Relaxed structures from a DFT study of Hf on Ti's site in Pb2ZrTiO6 (R3m)

They can include metastable forms and reference structures, such as a clean host or a free molecule. Learned potentials proposed many of the starting structures, and made any amorphous part.

A periodic cell (HfO36Pb12Ti5Zr6, charge +2), relaxed in r2SCAN with forces of up to 0.28 eV/Å left:
60
Lattice="5.7339 -6.621 -4.7477 -2.867 8.2762 -4.7477 5.7339 6.621 4.7477" pbc="T T T"
O 1.643 2.551 -7.688
O 4.383 2.559 -7.541
Hf 2.853 1.638 -6.268
O 4.366 0.783 -5.27
O 1.389 5.732 -5.299
O 4.246 5.884 -5.302
O 5.815 -1.717 -5.239
O 7.131 5.889 -5.224
O 2.805 3.322 -5.116
Pb 5.841 3.312 -4.847
Pb 0.19 3.415 -4.812
Zr 5.688 0.045 -3.892
Zr 8.676 4.904 -3.946
Zr 2.946 4.998 -3.846
O 8.578 6.704 -2.951
O 7.249 -0.848 -2.865
O 0.185 1.772 -2.895
O 5.845 1.801 -2.855
O 2.664 6.906 -2.933
O 4.026 9.207 -2.899
O 4.307 -0.962 -2.787
O 1.583 -0.763 -2.826
O 1.371 4.178 -2.845
O 7.103 4.225 -2.836
Pb 2.61 1.622 -2.672
O 4.401 4.246 -2.681
Pb 5.692 -3.12 -2.496
Pb 8.565 1.576 -2.46
Pb 5.921 6.339 -2.543
Pb 0.109 6.482 -2.519
O 0.089 8.935 -2.44
Ti 8.65 -1.728 -1.576
Ti 2.909 -1.593 -1.476
Ti -0.07 3.316 -1.515
Ti 5.783 3.287 -1.505
Ti 3.003 8.191 -1.466
O 2.632 9.92 -0.656
O 10.061 2.449 -0.571
O 1.474 2.516 -0.619
O 7.282 2.546 -0.594
O 1.5 7.382 -0.569
O 4.277 12.416 -0.6
O 2.901 0 -0.506
O 8.503 0.024 -0.535
O 5.883 4.942 -0.478
O 4.294 7.415 -0.522
O 7.129 7.41 -0.506
O 4.549 2.419 -0.393
Pb 5.965 -0.082 -0.265
Pb 8.53 4.887 -0.091
Pb 2.704 5.087 -0.115
Zr 2.898 1.838 0.573
Zr 8.622 1.627 0.864
Zr 5.721 6.584 0.859
O 8.493 3.415 1.85
O 2.897 3.463 1.863
O 4.405 10.663 1.885
O 4.22 5.868 2.015
Pb 5.962 3.267 2.185
Pb 5.619 6.441 4.499

A periodic cell (HfO78Pb26Ti12Zr13, charge +2), relaxed in r2SCAN:
130
Lattice="11.4679 -3.3105 4.7477 8.6009 1.6552 -9.4954 2.867 8.2762 9.4954" pbc="T T T"
O 10.139 2.557 -7.538
Hf 8.577 1.633 -6.244
O 7.07 0.745 -5.329
O 10.098 0.777 -5.251
O 12.953 0.792 -5.313
O 15.8 0.859 -5.257
O 8.538 3.41 -5.248
Pb 11.562 3.327 -4.815
Zr 11.497 0.028 -3.852
Zr 17.269 -0.002 -3.847
Zr 8.642 4.973 -3.839
O 18.929 -0.747 -2.983
O 13.058 -0.834 -2.864
O 7.027 4.234 -2.873
O 15.77 -0.881 -2.818
O 5.848 1.784 -2.833
O 11.56 1.787 -2.834
O 17.308 1.769 -2.836
O 12.786 4.211 -2.835
O 10.071 4.113 -2.735
Pb 11.585 6.472 -2.452
Pb 14.321 1.648 -2.396
Pb 8.61 1.667 -2.415
Ti 14.356 -1.625 -1.486
Ti 5.769 3.337 -1.501
Ti 11.463 3.284 -1.468
Ti 17.191 3.333 -1.467
O 2.849 0.049 -0.579
O 8.447 0.061 -0.567
O 7.309 2.64 -0.595
O 12.982 2.556 -0.564
O 12.88 7.461 -0.588
O 14.339 0.032 -0.538
O 10.097 2.425 -0.497
O 15.83 2.473 -0.499
O 18.692 2.623 -0.549
O 11.475 4.969 -0.522
O 17.199 5.018 -0.528
O 10.054 7.512 -0.531
O 4.537 2.427 -0.399
Pb 5.87 -0.119 -0.236
Pb 11.438 -0.001 -0.053
Pb 17.185 0.052 0.011
Pb 8.584 4.898 -0.047
Pb 14.33 4.907 -0.025
Zr 2.861 1.905 0.577
Zr 8.533 1.649 0.913
Zr 14.327 1.637 0.928
Zr 11.465 6.581 0.896
Zr 17.194 6.644 0.907
O 5.554 -1.402 1.83
O 6.833 0.921 1.834
O 11.542 8.403 1.793
O 11.536 -1.549 1.865
O 10.027 0.713 1.87
O 12.711 0.899 1.864
O 8.629 3.418 1.9
O 14.368 3.414 1.894
O 2.944 3.474 1.861
O 20.057 3.496 1.884
O 7.228 5.733 1.902
O 12.969 5.711 1.928
O 9.919 5.819 1.936
O 15.688 5.78 1.937
O 18.73 5.871 1.92
O 15.828 0.751 1.955
Pb 14.122 -1.862 2.091
Pb 8.747 -1.838 2.256
O 2.985 0.661 2.269
Pb 11.495 3.308 2.305
Pb 17.22 3.271 2.301
Pb 5.77 3.382 2.306
Pb 8.499 8.142 2.317
Pb 14.405 8.14 2.285
Ti 11.385 0.053 3.214
Ti 5.846 -0.075 3.322
Ti 20.083 4.937 3.264
Ti 8.626 4.966 3.272
Ti 14.353 4.981 3.268
O 10.012 -0.802 4.145
O 12.874 -0.74 4.138
O 5.528 1.654 4.122
O 11.345 1.688 4.185
O 17.218 1.687 4.197
O 7.173 4.098 4.187
O 12.931 4.073 4.205
O 15.757 4.11 4.205
O 4.319 4.223 4.189
O 10.048 4.209 4.222
O 18.635 4.179 4.203
O 8.486 6.615 4.211
O 20.136 6.647 4.213
O 14.353 6.566 4.28
Pb 8.701 1.666 4.746
Pb 14.33 1.884 4.682
Pb 5.776 6.556 4.699
Pb 17.232 6.626 4.752
Pb 11.496 6.66 4.758
Zr 5.758 3.296 5.625
Zr 17.217 3.32 5.616
Zr 11.466 3.363 5.646
Zr 8.583 8.302 5.648
O 12.955 2.431 6.626
O 9.923 2.508 6.637
O 15.639 2.558 6.624
O 5.718 5.078 6.613
O 17.213 5.082 6.648
O 10.116 7.404 6.611
O 4.417 7.504 6.622
O 7.226 2.403 6.663
O 11.484 5.098 6.689
O 7.079 7.414 6.673
O 12.831 7.461 6.703
Pb 14.441 4.957 7.03
Pb 11.414 0.105 7.079
Pb 8.59 4.986 7.073
Ti 14.334 1.646 7.976
Ti 5.742 6.634 8.027
Ti 11.488 6.631 7.997
O 14.296 3.363 8.907
O 9.961 5.905 8.945
O 15.746 5.857 8.929
O 12.924 0.879 8.971
O 7.146 5.812 8.95
O 18.578 5.809 9.006
O 12.851 5.897 9.026
Pb 11.427 3.251 9.447
Zr 14.309 4.927 10.312
O 12.812 4.205 11.441
Pb 14.254 4.776 14.008

A periodic cell (HfO36Pb12Ti5Zr6, charge +2), relaxed in HSE06 with forces of up to 0.14 eV/Å left:
60
Lattice="5.7339 -6.621 -4.7477 -2.867 8.2762 -4.7477 5.7339 6.621 4.7477" pbc="T T T"
O 4.406 2.544 -7.553
Hf 2.849 1.638 -6.267
O 5.803 -1.718 -5.257
O 4.381 0.782 -5.274
O 1.39 5.779 -5.303
O 4.25 5.9 -5.308
O 7.13 5.878 -5.257
O 2.817 3.361 -5.155
Pb 5.852 3.292 -4.826
Pb 0.187 3.4 -4.771
Zr 5.688 0.051 -3.877
Zr 8.677 4.903 -3.938
Zr 2.946 4.989 -3.842
O 8.591 6.702 -2.973
O 7.356 9.154 -2.959
O 7.248 -0.842 -2.878
O 0.171 1.76 -2.89
O 5.835 1.803 -2.865
O 1.371 4.171 -2.863
O 7.104 4.217 -2.854
O 2.703 6.892 -2.921
O 4.043 9.192 -2.904
O 4.297 -0.95 -2.802
Pb 2.582 1.605 -2.658
O 4.413 4.236 -2.725
Pb 5.684 -3.112 -2.459
Pb 5.915 6.315 -2.522
Pb 0.135 6.493 -2.481
O 0.077 8.942 -2.476
Pb 8.561 1.569 -2.442
Ti 8.657 -1.727 -1.572
Ti 2.914 -1.574 -1.462
Ti -0.084 3.325 -1.502
Ti 5.779 3.281 -1.494
Ti 3.015 8.185 -1.447
O 2.681 9.918 -0.654
O 1.456 2.518 -0.625
O 7.259 2.536 -0.604
O 10.053 2.469 -0.58
O 1.511 7.395 -0.572
O 4.287 12.418 -0.605
O 2.882 0.016 -0.541
O 8.515 0.024 -0.548
O 5.858 4.941 -0.506
O 4.293 7.429 -0.517
O 7.125 7.401 -0.505
O 4.513 2.439 -0.429
Pb 5.979 -0.103 -0.222
Pb 2.709 5.104 -0.066
Pb 8.544 4.882 -0.039
Zr 2.884 1.863 0.578
Zr 8.615 1.626 0.869
Zr 5.723 6.577 0.866
O 8.505 3.405 1.843
O 2.877 3.475 1.853
O 7.305 5.841 1.911
O 4.403 10.667 1.877
O 4.22 5.851 1.992
Pb 5.985 3.266 2.223
Pb 5.606 6.432 4.516

A periodic cell (HfO36Pb12Ti5Zr6, charge +2), relaxed in DD-RSH-CAM with forces of up to 0.16 eV/Å left:
60
Lattice="5.7339 -6.621 -4.7477 -2.867 8.2762 -4.7477 5.7339 6.621 4.7477" pbc="T T T"
O 4.395 2.541 -7.572
Hf 2.851 1.641 -6.262
O 5.804 -1.711 -5.272
O 4.394 0.794 -5.279
O 1.391 5.802 -5.309
O 4.248 5.913 -5.316
O 7.133 5.878 -5.274
O 2.816 3.379 -5.178
Pb 5.873 3.28 -4.817
Pb 0.19 3.401 -4.751
Zr 5.678 0.053 -3.869
Zr 8.685 4.904 -3.927
Zr 2.954 4.981 -3.839
O 8.592 6.697 -2.972
O 7.343 9.131 -2.962
O 7.242 -0.837 -2.884
O 0.168 1.753 -2.89
O 5.834 1.803 -2.867
O 1.374 4.165 -2.877
O 7.111 4.205 -2.865
O 2.732 6.882 -2.908
O 4.06 9.177 -2.901
O 4.283 -0.947 -2.814
O 4.432 4.229 -2.752
Pb 2.562 1.589 -2.634
Pb 5.921 6.302 -2.497
Pb 0.151 6.509 -2.451
O 0.055 8.951 -2.503
Pb 5.68 -3.105 -2.427
Pb 8.558 1.577 -2.417
Ti 8.658 -1.722 -1.577
Ti 2.91 -1.565 -1.463
Ti -0.084 3.331 -1.5
Ti 5.768 3.273 -1.494
Ti 3.033 8.181 -1.441
O 2.713 9.914 -0.655
O 2.862 0.031 -0.57
O 8.52 0.024 -0.558
O 1.445 2.525 -0.635
O 7.241 2.521 -0.606
O 10.045 2.48 -0.587
O 1.515 7.411 -0.583
O 4.29 12.422 -0.609
O 4.484 2.46 -0.45
O 5.861 4.94 -0.526
O 4.299 7.421 -0.513
O 7.136 7.395 -0.498
Pb 6 -0.117 -0.193
Pb 8.539 4.875 -0.019
Pb 2.705 5.117 -0.042
Zr 2.87 1.878 0.575
Zr 8.621 1.628 0.871
Zr 5.719 6.575 0.866
O 8.503 3.4 1.841
O 2.856 3.485 1.847
O 7.299 5.826 1.902
O 4.416 10.671 1.873
O 4.21 5.839 1.974
Pb 5.997 3.256 2.255
Pb 5.592 6.416 4.539

A periodic cell (HfO36Pb12Ti5Zr6, charge +1, net moment 1 μB), relaxed in DD-RSH-CAM with forces of up to 0.10 eV/Å left:
60
Lattice="5.7339 -6.621 -4.7477 -2.867 8.2762 -4.7477 5.7339 6.621 4.7477" pbc="T T T"
O 4.273 2.296 -7.744
Hf 2.854 1.674 -6.308
O 2.946 3.533 -5.429
O 5.817 -1.686 -5.347
O 4.348 0.747 -5.276
O 7.112 5.747 -5.335
O 1.408 5.817 -5.303
O 4.25 5.954 -5.306
Pb 5.749 3.36 -4.731
Pb 2.856 8.302 -4.727
Zr 5.769 0.058 -3.894
Zr 8.594 4.949 -3.872
Zr 2.85 4.979 -3.826
O 7.245 9.087 -2.971
O 4.378 -1.119 -2.882
O 7.254 -0.876 -2.877
O 5.698 1.751 -2.859
O 1.36 4.026 -2.897
O 4.394 4.13 -2.887
O 7.084 4.055 -2.885
O 8.509 6.676 -2.913
O 4.205 9.04 -2.876
O 1.502 9.079 -2.879
O 2.808 6.733 -2.85
Pb 2.797 1.678 -2.378
Pb 8.625 1.715 -2.407
Pb 0.072 6.638 -2.4
Pb 5.697 6.555 -2.39
Pb 2.932 11.52 -2.408
Pb 5.834 -2.954 -2.255
Ti 2.827 -1.673 -1.481
Ti 8.674 -1.594 -1.5
Ti -0.015 3.323 -1.479
Ti 5.72 3.295 -1.488
Ti 2.89 8.258 -1.484
O 2.905 0.001 -0.655
O 8.652 0.03 -0.616
O 1.395 2.411 -0.622
O 4.265 2.519 -0.58
O 7.131 2.483 -0.582
O 9.999 2.554 -0.575
O 5.739 4.952 -0.588
O 4.24 7.413 -0.554
O 1.439 7.46 -0.564
O 2.891 9.926 -0.592
O 4.282 12.438 -0.58
O 7.04 7.465 -0.536
Pb 8.619 4.899 0.005
Pb 2.833 4.971 0.004
Pb 5.694 9.897 0.036
Zr 2.868 1.661 0.872
Zr 8.583 1.661 0.875
Zr 5.742 6.594 0.885
O 2.625 3.375 1.891
O 8.47 3.398 1.875
O 4.207 5.649 1.867
O 7.317 5.785 1.863
O 5.652 8.337 1.876
O 4.384 10.706 1.869
Pb 5.742 6.655 4.669
